Computed values

At the PBE level, B2Co2Er [P-1] (remark: 4f moments left out) shows a net magnetization of 0.00 Bohr magnetons per atom.

At the r2SCAN level, Th2AlSn [Fm-3m] shows a max. atomic moment of 0.30 μ_B, a saturation magnetization of 0.14 T, an unsigned degree of spin polarisation at EF of 6 % and an energy advantage of parallel spin alignment over the best alternative arrangement of 10 meV per magnetic atom.

According to r2SCAN, CuPd3Sn8 [Pm-3m] has a heat of formation of -0.23 eV/atom.

At the r2SCAN level, Be6GeLi2N6 [P-31m] shows a net magnetization of 0.00 Bohr magnetons per atom.

At the an estimate of Ce³⁺'s light (PBEsol ΔSCF and a learned potential's force constants, scaled to measurement) level, LaLuO3 [R3c] shows an estimated Ce³⁺ 5d–4f photoluminescence (PL) energy of 3.02 eV.

According to r2SCAN, K2NaNiF6 [Fm-3m] has a mass density of 3.35 g/cm^3, an energy above the lowest-energy combination of other phases of -28 meV per atom and an E_coh per atom of 3.97 eV/atom.

At the rev-vdW-DF2 level, Br4CuGa [P-42c] shows a mass density of 4.38 g/cm^3 and an energy above the lowest-energy combination of other phases of -26 meV per atom.

At the PBE level, Hf2Li4S3Se3 [P-62m] shows a net magnetization of 0.00 Bohr magnetons per atom.

At the r2SCAN+U+rVV10 level, CoI4Te2 [P2/c] shows a net magnetization of 0.00 Bohr magnetons per atom.

At the r2SCAN level, BBa2O6Ta [P-1] shows a K0 of 88 GPa.

According to r2SCAN, ThMnCoSb2 [I4/mmm] has an energy gain of the most stable altermagnetic configuration over the lowest non-altermagnetic one of 2.3 meV per magnetic atom, an avg. altermagnetic splitting ΔE_avg of 0.105 eV, a maximum altermagnetic spin splitting of 0.72 eV and a current spin polarization along the optimal direction of 29 %.

At the r2SCAN+U+rVV10 level, Cl8N4Re3W [C2] (remark: the magnetic order is undecided) shows a max. atomic moment of 0.40 μ_B, a saturation magnetization of 0.04 T and an energy advantage of parallel spin alignment over the best alternative arrangement of 0.0 meV per magnetic atom.

According to r2SCAN, AgNO2 [Imm2] has a volume per atom of 13.4 Å³/atom. In the lab, it shows a volume of 14.10 Å³/atom (diffraction).

According to r2SCAN+U, Ba2Co2O5 [P21] has a max. atomic moment of 2.69 μ_B, a saturation magnetization of 0.00 T and an energy advantage of parallel spin alignment over the best alternative arrangement of -194 meV per magnetic atom.

According to r2SCAN, Ba2PbTeO6 [R-3] has a mass density of 7.21 g/cm^3, an energy above the lowest-energy combination of other phases of -23 meV per atom and an E_coh per atom of 4.73 eV/atom.

At the PBE level, CrRuAs [Pnma] shows a net magnetization of 0.00 Bohr magnetons per atom.

At the r2SCAN level, Ca2NpN2 [P63/mmc] shows a mass density of 5.79 g/cm^3, an energy above the lowest-energy combination of other phases of 41 meV per atom, an E_coh per atom of 4.80 eV/atom and a DOS(EF) of 0.39 per eV per atom.

At the r2SCAN+rVV10 level, Cl2CrO2 [P21] shows a lattice energy UL of 53.6 kJ/mol.

At the r2SCAN+D4 level, Cu3O7Si2 [P-3m1] shows a net magnetization of 0.00 Bohr magnetons per atom.

At the r2SCAN+U level, CoF6KNi [P2/m] shows a net magnetization of 0.00 Bohr magnetons per atom.

According to r2SCAN+rVV10, GaRbSnTe4 [I222] (nonmagnetic calculation) has a mass density of 4.82 g/cm^3 and an E_coh per atom of 3.04 eV/atom.

At the PBEsol level, Mn5PtGa2O12 [C2/m] shows a heat of formation of -1.45 eV/atom.

According to PBE linear response, CuMn2N4P [I-42m] (transition: Curie) has a Curie-Weiss temperature from linear response of -598 K.

At the HSE06 level, monoclinic AlNbO4 [C2/m] shows a calculated band-gap energy of 5.12 eV.

At the r2SCAN level, BrN2SnTh2 [P4/nmm] shows a net magnetization of 0.00 Bohr magnetons per atom.

At the r2SCAN level, CoGePa [Pnma] shows a heat of formation of -0.56 eV/atom.

According to PBE, Na3As-type Rb3Sb has a net magnetization of 0.00 Bohr magnetons per atom.

According to r2SCAN, Sb5Sm3Zr [P63/mcm] has a mass density of 7.85 g/cm^3, an energy above the lowest-energy combination of other phases of 76 meV per atom and a DOS(EF) of 0.39 per eV per atom.

According to r2SCAN+rVV10, GdPtSb [F-43m] has a volume per atom of 24.0 Å³/atom.

According to r2SCAN+U, VAsO4 [I41md] has a calculated Eg^dir of 0.47 eV.

According to HSE06, CrO6Sr2V [Fm-3m] has a heat of formation of -2.72 eV/atom.

According to r2SCAN, CMg4N4 [P2/m] has a mass density of 2.09 g/cm^3 and an E_coh per atom of 4.39 eV/atom.